Crystal & Space group & System & Functional & Remark & Result & measured \\
\hline
B3 beryllium sulphide & - & uniaxial [110] strain of +2% & r2SCAN meta-GGA & - & lowest zone-center optical phonon frequency (negative if imaginary) 535.2 cm⁻¹; average lattice thermal conductivity at 300 K 133.5 W/(m·K); directionally averaged lattice thermal conductivity at 300 K without isotope scattering 144.2 W/(m·K) & - \\
RhNa2 & Fm-3m & - & r2SCAN+SOC & - & magnetic moment per atom 0.30 Bohr magnetons per atom & - \\
SrCaS2 & P4/mmm & -1.5% biaxial strain in the (001) plane & WC & - & strain energy 5.778 meV per atom; average of the two in-plane principal stresses (tension taken as positive) -2.401 GPa & - \\
Pt5Ag & Cmmm & on the lattice of Pt5Cu & r2SCAN meta-GGA & without LO-TO splitting & highest-frequency Γ mode without LO–TO splitting 221 cm⁻¹ & - \\
GaAu & Pnma & - & rMS-RPBEl & - & ΔHf -0.30 eV per atom & - \\
ordered CsSbS0.5Te1.5 & P1 & - & PET-MAD-S 1.6 (machine-learned potential) & - & average volume per atom 44.6 Å3/atom & - \\
Cs2PdO2 & Cmc21 & - & r2SCAN meta-GGA & - & average volume per atom 20.8 Å3/atom & - \\
alpha-molybdenum ditelluride & - & [11-20], [0001] shear strain component = +2.4% & HISS+SOC & - & calculated VBM–CBM gap 1.14 eV & MoTe2 (P63/mmc): band gap = 0.85 eV (ionic gate spectroscopy) \\